Calculations on ordered Ge₀.₂₅Si₀.₇₅O₂ [Immm] with PET-OMat-S (machine-learned potential) (remark: without LO-TO splitting) yield a top optical phonon of 877 cm-1.
Calculations on TiGeSi₂N₄O₂ [P1] (+2% strain along the [010] axis, no transverse cell relaxation) with PBEsol yield a mean distance to the nearest neighbour of 1.717 Å, a shortest distance from Ti to its first shell of neighbours of 1.821 Å and a longest distance from Ti to its first shell of neighbours of 1.922 Å.
Calculations on a free-standing 2D crystal of C with rSCAN yield a work function of 4.32 eV.
Experimentally, unstrained PdSeS (alloy, Pbca) has a band gap of 0.65 eV. Calculations on PdSeS [Pca2₁] (-2% (001) biaxial strain) with rev-vdW-DF2 (remark: doubtful: the gap is so narrow that the bands may be crossed or inverted) yield a calculated smallest direct gap of 0.701 eV.
Calculations on SnTe [R-3m] (lattice fixed to that of GeTe) with vdW-DF-cx (remark: doubtful) yield a density of states within about 0.2 eV of the Fermi level of 0.071 states/eV per atom.
With PBEsol, we obtain for rock-salt CdS (remark: doubtful: it includes the strain energy of another functional's geometry) an energy relative to the zinc blende structure of 79.64 meV/atom.
With PBEsol, we obtain for ordered GaP₀.₅As₀.₅ [Cm] (+1.6% strain along the [001] axis, no transverse cell relaxation) a hole mass (harmonic mean over directions) of 0.156 m_e, an energy relative to the unstrained cell of 2.029 meV/atom and a uniaxial stress, positive in tension of 2.077 GPa.
Calculations on linzhiite (FeSi₂) ([100] axis strained uniaxially by +1.5%) with PBEsol yield a density of states within about 0.2 eV of the Fermi level of 0.397 states/eV per atom and a mean Fermi velocity of 2.247 10⁵ m/s.
Calculations on TiNbN₂ [P4/mmm] ([110] axis strained uniaxially by +0.5%) with PBE yield a lattice constant a of 3.076 Å, a lattice constant c of 4.331 Å, a density of 6.839 g/cm³, a mean distance to the nearest neighbour of 2.166 Å, a shortest distance from Ti to its first shell of neighbours of 2.166 Å and a longest distance from Ti to its first shell of neighbours of 2.181 Å.
Calculations on a free-standing 2D crystal of PbSe with optB88-vdW yield a hole mass (harmonic mean over directions) of 0.148 m_e.
As measured, unstrained HfB2 (P6/mmm) has a volume of 9.90 Å³/atom (diffraction). With LDA, we obtain for AlB2-type HfB₂ [P6/mmm] (+1.6% (0001) biaxial strain) a volume of 9.7 Å³/atom.
Calculations on In4Ga3P6As [R3m] with LAK (remark: doubtful: it includes the strain energy of another functional's geometry) yield an energy of formation of -0.45 eV/atom.